Calculated properties

We ran r²SCAN on PdPtSe2S2 (P-1, No. 2) (remark: doubtful: it includes the strain energy of another functional's geometry) and found that its ΔEf is -0.34 eV atom⁻¹.
When MgHg3Zn4S8 (R3m) is calculated with PBEsol, the ΔEf is -0.62 eV atom⁻¹.
When yttrium monobromide (P-3m1, No. 164) is calculated with rVV10, the ΔEf is -1.38 eV atom⁻¹.
When hexagonal delafossite ScCuO2 is calculated with PBE (remark: doubtful: it includes the strain energy of another functional's geometry), the ΔEf is -2.36 eV atom⁻¹.
When Mg2CdZnO4 (P3m1, No. 156) is calculated with MACE-MPA-0+D3(BJ) (machine-learned potential), the ΔEf is -2.08 eV atom⁻¹.
When GaAl2As3 (I-4m2, No. 119) is calculated with LDA (remark: doubtful: it includes the strain energy of another functional's geometry), the ΔEf is -0.43 eV atom⁻¹.
We ran PBEsol on Zn2PI (P3m1, No. 156) and found that its ΔEf is -0.32 eV atom⁻¹.
We ran MS2 on W3VS4Se4 (P-6m2, No. 187) (remark: doubtful: it includes the strain energy of another functional's geometry) and found that its ΔEf is -0.71 eV atom⁻¹.
We ran r2SCAN+rVV10 on a 2D sheet of MoPtS3Se (Pm, No. 6) (layer count 1) (remark: doubtful: it includes the strain energy of another functional's geometry) and found that its ΔEf is -0.42 eV atom⁻¹.
We ran AM05 on MoVS2Te2 (P-6m2, No. 187) (remark: doubtful: it includes the strain energy of another functional's geometry) and found that its ΔEf is -0.52 eV atom⁻¹.
When RuCoPd2Si8 (R-3m, No. 166) is calculated with PBE, the ΔEf is -0.31 eV atom⁻¹.
When BiSb3S2Te4 (Cm, No. 8) is calculated with PBE, the ΔEf is -0.20 eV atom⁻¹.
When Pb2SnSe2Te (I4/mmm) is calculated with r²SCAN (remark: doubtful: it includes the strain energy of another functional's geometry), the ΔEf is -0.52 eV atom⁻¹.
When silver(III) oxide (Fdd2, No. 43) is calculated with r²SCAN, the ΔEf is -0.05 eV atom⁻¹. In experiments on it, the formation enthalpy is 33.9 kJ/mol (298 K).
We ran PBE+D3 on cesium dichloroiodide (R-3m, No. 166) (remark: doubtful: it includes the strain energy of another functional's geometry) and found that its ΔEf is -1.34 eV atom⁻¹. As measured, CsICl2 (R-3m) has a formation enthalpy of -511 kJ/mol (powder, reaction calorimetry with aqueous silver nitrate).
When ZrMoN2 (P-6m2) is calculated with PET-OMAD-S (machine-learned potential), the ΔEf is -1.13 eV atom⁻¹.